Computed values

r2SCAN+SOC run on Mg1 Sr2 Zn1 (space group R3m) finished: volume = 39 Å³ per atom
rVV10 run on Mo1 Ru3 Ti4 (space group P4/mmm) finished: density of states within about 0.2 eV of the Fermi level = 0.625 states/eV per atom
hybrid DFT (HSE06) run on SrRu2As2 (space group I4/mmm) finished: density of states within about 0.2 eV of the Fermi level = 0.237 states/eV per atom
optB88-vdW run on Ag1 Au1 Mg2 (space group P4/mmm) finished: volume = 18 Å³ per atom
DFT (r2SCAN) run on Ag1 Se2 Tl1 (space group I4̄2d), in the unit cell of AgInSe₂ finished: mean distance to the nearest neighbour = 2.618 Å, mean distance from the Tl site to its 4 nearest neighbours = 2.664 Å
DFT (PBEsol) run on B2 Co2 Tb1 (space group I4/mmm) (remark: not the ground state) finished: density of states within about 0.2 eV of the Fermi level = 1.179 states/eV per atom, spin polarisation near the Fermi level = -72.54 %, largest spin moment on one atom = 5.964 μB
PET-OMAD-S (machine-learned potential) run on tetragonal germanium phosphide (space group I4mm) finished: volume = 18 Å³ per atom [observed: GeP (C2/m): volume = 20.75 Å³/atom (90 K, diffraction)]
evGW0@r2SCAN run on Mg2CdZn3Te6 (space group P3m1) finished: calculated band gap = 2.5 eV
DFT (PBEsol) run on cubic VFeSb, biaxially strained by -0.8% in the (001) plane finished: density = 8.181 g/cm³, mean distance to the nearest neighbour = 2.470 Å, shortest distance from V to its first shell of neighbours = 2.470 Å, longest distance from V to its first shell of neighbours = 2.470 Å, strain normal to the (001) plane = 0.621 %
DFT (LDA) run on F5 Ge1 Sb1 (space group C2/c) (remark: doubtful) finished: hole mass (harmonic mean over directions) = 0.676 m_e
DFT (PBEsol) run on strontium hafnate (space group Cmcm), biaxially strained by -1.5% in the (001) plane finished: static dielectric constant = 21 [observed: unstrained SrHfO3 (Pnma): static permittivity = 28 (single crystal)]
optPBE-vdW run on Mo1 S3 Te1 W1 (space group P3m1) finished: lowest optical phonon at the zone centre (negative if imaginary) = 20.83 cm⁻¹